Computed values

CuAlTe2 (space group I-42d) by DFT (PBEsol) -> calculated smallest direct gap 1.145 eV [observed: band gap = 2.06 eV (approximate)]
(11-20) α-LiGaO₂ surface, film thickness 4.4 Å by WC -> calculated smallest direct gap 2.107 eV [observed: bulk LiGaO2 (orthorhombic, Pna21): band gap = 5.6 eV]
(11-20) trigonal YScAlN₃ surface (space group #156), film thickness 4.7 Å by DFT (PBEsol) -> calculated smallest direct gap 0.623 eV
(010) monoclinic YSc₂AlN₄ surface (space group #8), film thickness 4.7 Å by hybrid DFT (HSE06) (remark: doubtful: the step to a band edge, which was taken from another method's bands, may not hold here) -> calculated smallest direct gap 0.402 eV
As, thin (11-20)-oriented layer, thickness ≈ 10 Å, Sb substituted for the outermost As by hybrid DFT (HSE06) -> calculated smallest direct gap 0.425 eV
(110) rutile GeO₂ surface, film thickness 9.5 Å by HSE06@PBE -> calculated smallest direct gap 2.808 eV [observed: bulk GeO2 (rutile, P42/mnm): band gap = 4.68 eV (10 K, optical absorption)]
(0001) hexagonal K₃Sb surface (space group #194), film thickness 10.7 Å by HSE06@PBE -> calculated smallest direct gap 1.068 eV [observed: bulk K3Sb (α, P63/mmc): band gap = 1.1 eV]
(11-20) rhombohedral ordered Ga₀.₂₅In₀.₇₅As surface (space group #160), film thickness 4.3 Å by HSE06+D3(BJ)-ATM -> calculated smallest direct gap 2.253 eV [observed: bulk Ga0.25In0.75As (alloy, F-43m): band gap = 0.57 eV (13 K, photoluminescence)]